{"formula": "3R-MoS2", "sg": "R3m", "xc": "SevenNet-0+D3(BJ) (machine-learned potential)", "average volume per atom [Å^3/atom]": 17.1, "measured": "volume = 17.61 Å³/atom (diffraction)"}
{"formula": "AuRhS₂ (gold rhodium sulfide)", "sg": "R-3m", "xc": "r2SCAN", "average volume per atom [Å^3/atom]": 19.0}
{"formula": "ordered Ag₂TiSe₀.₅S₀.₅Te₂", "sg": "Cm", "xc": "HSE06", "average volume per atom [Å^3/atom]": 29.0}
{"formula": "Mg2Cd3Te5", "sg": "R3m", "case": "-3% biaxial strain in the (10-10) plane", "xc": "PBEsol", "average volume per atom [Å^3/atom]": 32.8}
{"formula": "PtSnSeS₂", "sg": "C2/m", "xc": "r²SCAN+rVV10", "average volume per atom [Å^3/atom]": 24.6}
{"formula": "Rb3YI6", "sg": "R-3", "xc": "PBEsol+D3(BJ)-ATM", "remark": "doubtful: it relaxed to a cell whose proportions differ from the given one's by over 8%", "average volume per atom [Å^3/atom]": 45.2}
{"formula": "SnGe₆C", "sg": "Cm", "xc": "r²SCAN+SOC", "average volume per atom [Å^3/atom]": 21.0}
{"formula": "ZrRuGa intermetallic", "sg": "P-62m", "xc": "r²SCAN+SOC", "average volume per atom [Å^3/atom]": 16.5}